| Formula | Space group | Case | expt. | Theory | Remark | Result |
|---|---|---|---|---|---|---|
| bismuth titanium aluminum oxide Bi2TiAlO6 | #87 | under an applied pressure of 6 GPa | - | DFT-PBEsol | doubtful | N(E) within ~0.2 eV of EF 0.324 states/eV per atom |
| NbTi3O8 | Immm | -1.5% biaxial strain in the (001) plane | - | DFT-PBEsol | - | maximum first-shell Ti–neighbour separation r_max 1.993 Å; lattice strain Δd/d0 of the (001) planes 0.641 % |
| In5Ga3Se8 | P3m1 | - | - | PET-OMAD-S+D3(BJ) (machine-learned potential) | - | elastic stiffness c44 13.37 GPa; Poisson's ratio (Voigt–Reuss–Hill average) 0.281 |
| InGaAsSb | #160 | under biaxial strain of +3.6% in the (0001) plane | - | revPBE | - | atomic volume 33.1 Å³/atom |
| kyanite (Al2SiO5) | - | - | volume 9.17 Å³/atom (diffraction) | DFT (r2SCAN) | - | atomic volume 9.2 Å³/atom |
| lanthanum bismuth aluminum oxide La3BiAl2O9 | #123 | - | - | DFT-PBE | - | mass per unit volume 6.843 g/cm3; average distance from each atom to its closest neighbor 2.101 Å; cell parameter a 4.100 Å; cell length c 11.89 Å; mean distance between the bismuth site and the 6 closest atoms 2.142 Å |
| SnGeSi | #12 | under biaxial strain of +1% in the (001) plane | - | DFT-PBEsol | - | cell parameter a 13.93 Å; b 4.159 Å; cell length c 5.859 Å; mass per unit volume 4.747 g/cm3; average distance from each atom to its closest neighbor 2.474 Å; shortest center-to-vertex distance in the Si coordination polyhedron 2.361 Å |
| Ag-Pt compound AgPt | #187 | in the unit cell of AgAl | - | DFT-PBE | - | N(E) within ~0.2 eV of EF 0.474 states/eV per atom; mean carrier speed at the Fermi energy 6.463 10⁵ m/s |
| cadmium indium aluminum oxide CdInAlO4 | #160 | under biaxial strain of +1.5% in the (0001) plane | - | DFT (LDA) | - | strain energy Es 3.818 meV per atom; average in-plane stress (tensile positive) 3.290 GPa |
| strontium nickel arsenide SrNi2As2 | #129 | - | - | DFT-PBEsol | - | atomic volume 16.8 Å³/atom |
| 8H-zinc(II) sulfide | - | under biaxial strain of -1% in the (0001) plane | unstrained ZnS (phase not stated): hole mass 0.58 m_e (300 K, zincblende and wurtzite not distinguished) | PBEsol+D3(BJ) | - | mh* (harmonic average over directions) 0.425 mₑ |
| Ni-Co-Pd compound Ni2CoPd | #123 | - | - | DFT (r2SCAN) | - | magnetization M 0.93 μB per atom |
| ordered CdSe0.4Te0.6 | #119 | under an applied pressure of 3 GPa | - | hybrid DFT (HSE06) | - | calculated lowest direct band-gap energy E_dir 1.443 eV |
| wurtzite aluminium nitride | - | - | bulk modulus 208 GPa (wurtzite) | DFT-PBEsol | - | bulk modulus B 202 GPa |
| HfGe2VO8 | #21 | - | - | MACE-MPA-0 (machine-learned potential) | - | lowest q = 0 optical phonon frequency ν_opt (minus sign if imaginary) 109.9 cm⁻¹ |
| silver aluminium telluride | #6 | - | AgAlTe2 (I-42d): volume 29.31 Å³/atom (diffraction) | DFT-PBEsol | - | atomic volume 26.9 Å³/atom |